DFT results

r2SCAN+rVV10 run on wurtzite ZnSe finished: mean atomic volume = 22.5 A^3/atom; vs lab value: volume = 22.39 Å³/atom (diffraction)
LAK run on Ta₃VS₁₀ (Pm) finished: theoretical VBM–CBM gap = 0.92 eV
HSE06@PBE run on GaAlN₂ (P3m1), biaxial ε∥ = -3%, (0001) plane finished: theoretical lowest direct band-gap energy E_dir = 3.801 eV
HSE06@PBE run on HfSnO4 (Cmmm), +2% biaxial strain in the (001) plane finished: theoretical VBM–CBM gap = 3.99 eV
DFT (PBE) run on Sc₂O₃ (Pbcn), lattice parameters set to Y₂O₃ values finished: hole effective mass (harmonic mean over directions) = 1.531 m_0
PBE+U run on Li5Cu2Ni5O12 (C2) finished: mean atomic volume = 9.0 A^3/atom
PET-OMAD-S (machine-learned potential) run on PbZr₃O₄F₆ (Fm3̄m), external pressure of 8 GPa (remark: without LO-TO splitting) finished: ω_max(Γ) = 671 cm^-1
DFT (PBEsol) run on HfN (P6₃/mmc) (remark: doubtful) finished: lattice parameter c = 5.642 Å
DFT (PBE) run on GeBi₂SeTe₃ (Imm2) finished: mean atomic volume = 34.6 A^3/atom
revTPSS run on TaSbO5 (Amm2) (remark: doubtful: it includes the strain energy of another functional's geometry) finished: E − E(Pmma ordering) = -5.384 meV/atom
revTPSS run on TaNbSi₂ (R3̄m) finished: theoretical VBM–CBM gap = 0.00 eV
MACE-MPA-0+D3(BJ) (machine-learned potential) run on cuprite (Cu₂O), under uniaxial strain of +1.5% in the [001] direction, other dimensions fixed finished: total energy per atom referenced to zero strain = 1.285 meV/atom, uniaxial stress (tension positive) = 2.103 GPa